DFT results

In the lab, In4Te3 (Pnnm) shows a = 12.749 Å (single crystal, single-crystal X-ray diffraction, on the paper's own axes). PBEsol predicts that In₄Te₃ (Pnnm, no. 58) has a lattice constant a of 12.688 Å, a b-axis lattice constant of 15.340 Å and a lattice parameter c of 4.474 Å.

Measurements on Sb2S3 (Pnma) find a bulk modulus of 27.2 GPa (300 K, synchrotron powder XRD). r2SCANh, Reuss's bound, as under hydrostatic pressure predicts that stibnite Sb2S3 (Pnma) has a bulk modulus K of 16 GPa.